Simulation summary

At the MACE-MPA-0 (machine-learned potential) level, tetragonal Ta2Se5 (I4/mmm) shows an E_form of -0.27 eV atom⁻¹.
At the DFT-PBEsol level, hexagonal HfWN2 (P-6m2) shows a V/N of 10.8 Å^3/atom.
At the HSE06@PBE level, In2B4N3P3 (Amm2) shows a computed E_gap of 1.26 eV.
Experiment gives unstrained ZnTe (zinc blende, F-43m) a highest zone-centre phonon of 177 cm⁻¹ (single crystal, 300 K, off-resonance Raman). According to DFT-PBE, cubic zinc telluride (ZnTe) (F-43m) (-3% axial strain in the [110] direction) (remark: without LO-TO splitting) has a highest Γ-point phonon frequency of 174 1/cm.
According to PBEsol+D3(BJ), hexagonal MgZnSe2 (P63mc) has a single-crystal elastic constant C13 of 40.39 GPa, a single-crystal elastic constant C33 of 95.04 GPa and a single-crystal elastic constant C44 of 13.11 GPa.
Experimentally, MoO3 (P21/c) has a volume of 13.18 Å³/atom (diffraction). At the rev-vdW-DF2 level, β′-molybdic oxide (P21/c) shows a V/N of 13.1 Å^3/atom.
When unstrained MgF2 (P42/mnm) is measured, the static permittivity is 5.1. At the r2SCAN+D3(BJ) level, rutile MgF2 (P42/mnm) (-1.2% biaxial strain in the (001) plane) shows a static k value of 5.1.
At the DFT-PBEsol level, hexagonal CuSn (P63/mmc) (with the lattice vectors of AuSn) shows a density of states N(E) averaged over approximately EF ± 0.2 eV of 0.405 states/eV per atom and a mean Fermi velocity ⟨vF⟩ of 10.24 10⁵ m/s.
At the DFT-PBE level, an isolated sheet of gallium monosulfide (GaS) shows a lowest zone-centre optic mode frequency (negative when imaginary) of 68.24 1/cm.
In experiments on Mn (I-43m), the volume is 12.20 Å³/atom (diffraction). According to DFT-PBE, tetragonal manganese metal (Mn) (I4/mmm) has a V/N of 11.5 Å^3/atom.
At the DFT-PBE level, orthorhombic stannic oxide (SnO2) (Pbcn) (with the lattice vectors of TiO2) shows an average nearest-neighbor distance of 1.960 Å and an average Sn-site bond length (6 nearest neighbors) of 2.007 Å.
According to GW (G₀W₀@PBE), tetragonal MgHgS2 (P-4m2) ((001) biaxial strain, ε = -3.6%) has a computed smallest direct gap of 1.960 eV.
According to rSCAN, hexagonal MoSeTe (P-6m2) (remark: doubtful: it includes the strain energy of another functional's geometry) has an E_form of -0.51 eV atom⁻¹.
According to DFT-PBE, PbMnSe2 (I41/amd) has a ρ of 7.091 g/cm^3, an average nearest-neighbor distance of 2.830 Å, a cell length a of 8.213 Å, a cell length c of 11.66 Å and an average Pb-site bond length (6 nearest neighbors) of 3.082 Å.
When Si (Fd-3m) is measured, the volume is 20.02 Å³/atom (300 K, diffraction). At the GFN1-xTB (tight binding) level, diamond cubic elemental silicon shows a V/N of 22.0 Å^3/atom.
According to DFT-PBEsol, rhombohedral HfZr2CrF12 (R-3m) has a ρ of 3.720 g/cm^3, an average nearest-neighbor distance of 2.020 Å, a cell length a of 5.882 Å, a cell length c of 28.64 Å and an average Cr-site bond length (6 nearest neighbors) of 2.147 Å.
According to DFT-PBEsol, trigonal Y6GaAlN8 (P3m1) has a V/N of 15.4 Å^3/atom.
According to DFT (LDA), trigonal HfSnSO (P3m1) has a lowest zone-centre optic mode frequency (negative when imaginary) of -39.15 1/cm.
At the rSCAN level, rhombohedral Hf4TiC2N3 (R3m) (+1.5% axial strain in the [0001] direction) shows a density of states N(E) averaged over approximately EF ± 0.2 eV of 0.252 states/eV per atom.
According to DFT-PBEsol, In4PAsSb2 (P3m1) has an E_form of -0.09 eV atom⁻¹.
In experiments on Ta2O5 (Amm2) at ambient pressure, the band gap is 4.0 eV (powder, diffuse reflectance). At the HSE06@PBE level, tetragonal tantalum(V) oxide (Ta2O5) (I4/mmm) (at 5 GPa) shows a computed smallest direct gap of 3.541 eV.
According to DFT-PBE, hexagonal ZrFeP (P-62m) has a ρ of 6.905 g/cm^3, an average nearest-neighbor distance of 2.489 Å, a cell length a of 6.426 Å, a cell length c of 3.592 Å and an average Fe-site bond length (12 nearest neighbors) of 2.713 Å.
At the MACE-MPA-0 (machine-learned potential) level, Pd2HgAg (C2/m) (+1% biaxial strain in the (010) plane) shows a V/N of 17.5 Å^3/atom.
At the DFT-PBE level, monoclinic Si7C4Ge3 (Cm) (-1.5% axial strain in the [001] direction) shows a V/N of 14.4 Å^3/atom.